Crystal & Symmetry & System & experiment & Theory & Remark & Result \\
\hline
In$_2$Ga$_2$BAlAs$_6$ & Cm & - & - & PET-MAD-S 1.6 (machine-learned potential) & - & formation energy per atom -0.28 eV/atom \\
Sc$_2$Pb$_4$NbBiO$_{12}$ & Pmm2 & - & - & DFT (PBEsol) & - & formation energy per atom -2.02 eV/atom \\
CaMg$_2$Sb$_2$ & P-3m1 & (0001) face, 14.9 Å film & - & r2SCAN meta-GGA & - & electron affinity (EA) 2.49 eV \\
Co$_3$Cu & Pm-3m & - & - & PW91 & - & density of states N(E) averaged over approximately E$_F$ ± 0.2 eV 1.094 states/eV per atom; average band velocity magnitude at E$_F$ 3.002 10⁵ m/s; spin polarisation in the vicinity of the Fermi level -72.41 %; largest on-site spin moment 1.742 μ_B \\
Ga4AlAs5 & Cm & (010) surface, 8.0 Å film & - & DFT (PBEsol) & - & electron affinity (EA) 4.01 eV \\
GeSiS$_2$Se$_2$ & C2 & - & - & DFT-LDA & - & calculated widest band gap in the vicinity of the Fermi level 1.411 eV; calculated HOMO-LUMO energy gap ΔE$_{HL}$ 1.411 eV \\
EuAl2Si2 & P-3m1 & (11-20) surface, 6.3 Å film & - & DFT (PBE) & - & largest on-site spin moment 6.589 μ_B \\
BaSrTiZrO$_6$ & Pmmm & - & - & rigid-ion Morse (force field) & - & bulk elastic modulus 172 GPa \\
TaNb$_2$Co$_8$Al & Cm & - & - & DFT (PBE) & - & density of states N(E) averaged over approximately E$_F$ ± 0.4 eV 0.727 states/eV per atom; formation energy referenced to the C2/m phases of Ta$_3$Co$_8$Al and Nb$_3$Co$_8$Al 0.212 meV atom⁻¹ \\
Si$_7$Ge & Cm & - & - & r2SCAN meta-GGA & - & average distance between Si and its 4 nearest neighbours 2.363 Å; average distance between Ge and its 4 nearest neighbours 2.388 Å \\
GeSiO$_4$ & Pmn2$_1$ & (100) face, 5.6 Å film & - & PET-OMAD-S (machine-learned potential) & - & E$_{surf}$ 1.19 J/m^2 \\
wurtzite zinc oxide & P6$_3$mc & (10-10) face, 11.4 Å film & ionisation energy 8 eV ((10-10) face) & PW91 & - & VBM depth below vacuum 5.95 eV \\
α-quartz silica & - & - & - & DFT-LDA & doubtful & reciprocal of the direction-averaged inverse hole effective mass 3.276 m₀ \\
strontium & Im-3m & (001) face, 7.0 Å film & - & r2SCAN+rVV10 & - & density of states N(E) averaged over approximately E$_F$ ± 0.2 eV 1.576 states/eV per atom \\
antiferrodistortive strontium titanate & - & (100) face, 11.0 Å film & SrTiO3 (perovskite, Pm-3m): electron affinity 4.1 eV (single crystal) & DFT (PBEsol) & - & electron affinity (EA) 3.76 eV \\
GeSi$_2$N$_4$ & Pm & C incorporated on the N sublattice (site 2 of 8), 1 in 16 & - & SevenNet-0 (machine-learned potential) & - & substitution energy 3.24 eV \\
θ-alumina & C2/m & (110) face, 8.6 Å film & - & PBE+D3(BJ) & - & VBM depth below vacuum 6.36 eV \\
YScIn2N4 & R-3m & - & - & DFT (PBEsol) & doubtful & effective mass of electrons 0.20 m₀ \\
iridium ditelluride & P-3m1 & neutral vacant Te site, 27-atom cell, Ir-rich & - & DFT-LDA & doubtful: it includes the strain energy of another functional's geometry & formation energy E$_f$ 2.85 eV \\
GeCSi6 & Cm & (010) surface, 3.7 Å film & - & r2SCAN meta-GGA & - & E$_{surf}$ 1.02 J/m^2 \\
As5SbSe2Te7 & P3m1 & Cl substituting for Se (3-fold site), 1 in 6 & - & DFT (PBEsol) & - & a-axis length 4.058 Å; lattice constant c 28.14 Å; average of the 3 shortest interatomic distances from the doping site 2.899 Å; volumetric strain based on volume per atom 0.450 % \\
BaPbTi2O6 & P4mm & neutral Ti vacancy, 30-atom cell & - & DFT (PBEsol) & - & mean outward NN displacement Δr around the defect 0.244 Å; maximum host-atom displacement 1.310 Å \\
C15 ZrV$_2$ & Fd-3m & Ta incorporated on the Zr sublattice, 1 in 8 & - & LAK & - & density of states N(E) averaged over approximately E$_F$ ± 0.4 eV 1.890 states/eV per atom \\
ZrTi3N4 & C2/m & Pb substituting for Ti (site 1 of 2), 8.33% Pb & - & r2SCAN meta-GGA & - & density of states N(E) averaged over approximately E$_F$ ± 0.4 eV 0.367 states/eV per atom \\
Ba$_2$TiNbO$_6$ & Fm-3m & - & - & MACE-MPA-0 (machine-learned potential) & - & bulk elastic modulus 156 GPa \\
Ru2FePb & Fm-3m & - & - & DFT (PBEsol) & - & formation energy per atom 0.41 eV/atom \\
CoNi & P-6m2 & (11-20) surface, 8.6 Å film & - & DFT (PBEsol) & - & ⟨d$_{NN}$⟩ 2.382 Å; distance between the top and bottom atomic planes of the slab 7.206 Å; shortest interatomic distance 2.346 Å \\
Mn3Sn & P63/mmc & - & - & DFT (PBE) & doubtful: it includes the strain energy of another functional's geometry & formation energy per atom 0.26 eV/atom \\
thallium iodide & - & film, in (110) orientation,, about 15 Å thick, with K for the outermost Tl & - & HSE06@PBE & - & VBM depth below vacuum 5.34 eV \\
LaCoCuSi$_2$ & I-4m2 & Mn incorporated on the Co sublattice, 1 in 5 & - & DFT (PBEsol) & - & a-axis length 4.084 Å; lattice constant c 9.773 Å; average of the 4 shortest interatomic distances from the doping site 2.450 Å; volumetric strain based on volume per atom 1.028 % \\
Mg$_4$ZnO$_5$ & I4/m & (110) face, 9.4 Å film & - & DFT (PBE) & doubtful: it includes the strain energy of another functional's geometry & E$_{surf}$ 1.61 J/m^2 \\
Mg$_2$CdZn$_2$CuO$_6$ & Cm & - & - & PBE+D3 & - & magnetic moment per atom 0.08 μB/atom \\